## VP2H8Br6 (I4/m)
r2SCAN+rVV10 results
3d orbital population per V atom (occupied states): 3.5
occupied V 3d band center relative to the valence band maximum: -2.33 eV
3p orbital population per P atom (occupied states): 3.1
occupied P 3p band center relative to the valence band maximum: -5.66 eV
1s orbital population per H atom (occupied states): 0.7
occupied H 1s band center relative to the valence band maximum: -5.66 eV

## NiAuO2 (R-3m)
r2SCAN+U results
real part ε_1 of the complex permittivity for 633 nm light: 1.5
imaginary part of the dielectric function at 633 nm: 2.1

## WMo2Se2S4 (P3m1)
GW (G₀W₀@r2SCAN) results
computed minimum direct band gap: 1.29 eV
Z_VBM: 0.75
spectral weight of the quasiparticle peak at the CBM: 0.74
computed fundamental gap including spin–orbit effects: 1.21 eV
computed lowest direct energy gap with spin–orbit effects: 1.21 eV

## Sr2Pt3Zn4Al (P-4m2)
r²SCAN results
minimum Pt–Zn interatomic distance: 2.57 Å
minimum Zn–Al interatomic distance: 2.61 Å
minimum Sr–Pt interatomic distance: 3.18 Å

## CsPrSiO4 (P21/m)
r²SCAN results
volume: 18.3 Å^3/atom

## Sr2MgZn2Sn2(PO4)4 (P1)
r²SCAN results
3p orbital population per P atom (occupied states): 1.0
occupied P 3p band center relative to the valence band maximum: -6.58 eV
2p orbital population per O atom (occupied states): 5.1
occupied O 2p band center relative to the valence band maximum: -4.41 eV

## Ta5Rh4Ir (P4/mmm)
r²SCAN results
elastic tensor component C11: 417 GPa
elastic tensor component C12: 165 GPa
elastic tensor component C13: 195 GPa
elastic tensor component C33: 436 GPa
elastic tensor component C44: 119 GPa
elastic tensor component C66: 38.4 GPa

## Mg3Ir3Ga2B (P-62m)
r²SCAN results
wavelength of the dip in reflectivity: 650 nm
R at the reflectance dip: 43 %

## GaCr3N2 (Cmcm)
r²SCAN results
shear modulus μ: 129 GPa
Young's modulus: 310 GPa
transverse contraction ratio: 0.20
crystallographic density D_x: 6.52 g/cm3
bulk modulus of elasticity: 174 GPa
universal anisotropy index (5G_V/G_R + K_V/K_R − 6): 0.04

## NiGa2TeO6 (C2/c)
r2SCAN+U results
EFG V_zz (Ni): 3.88 ×10²¹ V/m²
η of the EFG at Ni: 0.03
abs(C_Q) for Ni: 15.2 MHz
maximum nickel nuclear quadrupole resonance (NQR) frequency: 7.59 MHz
EFG V_zz (Ga): 4.48 ×10²¹ V/m²
η of the EFG at Ga: 0.72

## LaNiRhSnP (P4/nmm)
r²SCAN results
mean Bader charge on lanthanum atoms: 1.58 e
mean Bader charge on nickel atoms: -0.03 e
mean Bader charge on rhodium atoms: -0.98 e
mean Bader charge on tin atoms: 0.26 e
mean Bader charge on phosphorus atoms: -0.82 e

## La3Mg2Ge4 (C2/m)
r²SCAN results
average atomic basin volume of lanthanum from Bader analysis: 24.6 Å^3
average atomic basin volume of magnesium from Bader analysis: 6.9 Å^3
average atomic basin volume of germanium from Bader analysis: 33.4 Å^3

## LiTl2AsBr6 (R-3)
r2SCAN+rVV10 results
mean Bader charge on lithium atoms: 0.91 e
mean Bader charge on thallium atoms: 0.74 e
mean Bader charge on arsenic atoms: 1.09 e
mean Bader charge on bromine atoms: -0.58 e

## tin(IV) sulfide (P63/mmc)
HSE results
computed band gap: 2.25 eV
expt.: SnS2 (P-3m1): band gap = 2.2 eV (n-type)

## Fr2K2OI2 (I4/mmm)
HSE results
computed minimum direct band gap: 2.36 eV
computed fundamental gap including spin–orbit effects: 2.34 eV
computed lowest direct energy gap with spin–orbit effects: 2.34 eV

## RbTlFeCl4 (P-1)
r2SCAN+U+rVV10 results
EFG V_zz (Rb): -3.74 ×10²¹ V/m²
η of the EFG at Rb: 0.27
abs(C_Q) for Rb: 12.1 MHz
maximum rubidium nuclear quadrupole resonance (NQR) frequency: 6.10 MHz
EFG V_zz (Tl): -2.75 ×10²¹ V/m²
η of the EFG at Tl: 0.50

## RuAuZn (P4/nmm)
r²SCAN results
wavelength of the dip in reflectivity: 560 nm
R at the reflectance dip: 62 %

## Mg3SnTe4 (I-42m)
r2SCAN+rVV10 results
electron effective mass: 0.53 m0

## Ti6ON (P-31c)
r²SCAN results
3d orbital population per Ti atom (occupied states): 2.8
centre of gravity of the occupied Ti 3d states with respect to the Fermi energy: -1.42 eV
2p orbital population per O atom (occupied states): 4.9
centre of gravity of the occupied O 2p states with respect to the Fermi energy: -7.35 eV
2p orbital population per N atom (occupied states): 4.2
centre of gravity of the occupied N 2p states with respect to the Fermi energy: -5.19 eV

## Sc2CrF8 (C2/m)
r2SCAN+U results
net spin moment: 0.36 μB per atom

## C8H11NO2S (P-1)
r2SCAN+rVV10 results
m_e* (3° from [100]): 1.4 m0
effective electron mass at 17° to the b* axis: 14 m0

## TcAl6 (Cmcm)
r²SCAN results
EFG V_zz (Tc): -0.91 ×10²¹ V/m²
η of the EFG at Tc: 0.27
abs(C_Q) for Tc: 2.85 MHz
maximum technetium nuclear quadrupole resonance (NQR) frequency: 0.472 MHz

## NdCoAsO (P4/nmm)
r²SCAN results
shear modulus μ: 54.1 GPa
Young's modulus: 138 GPa
transverse contraction ratio: 0.28
crystallographic density D_x: 7.38 g/cm3
bulk modulus of elasticity: 101 GPa
universal anisotropy index (5G_V/G_R + K_V/K_R − 6): 0.46
expt.: bulk modulus = 111.2 GPa (powder, 300 K, synchrotron XRD in a diamond anvil cell to 23.6 GPa)

## BaPt2Zn5 (Immm)
r²SCAN results
imaginary part of the interband dielectric function at 0.5 eV: 54
imaginary part of the interband dielectric function at 0.75 eV: 36
imaginary part of the interband dielectric function at 1 eV: 30
imaginary part of the interband dielectric function at 1.25 eV: 27
imaginary part of the interband dielectric function at 1.5 eV: 23
imaginary part of the interband dielectric function at 2 eV: 14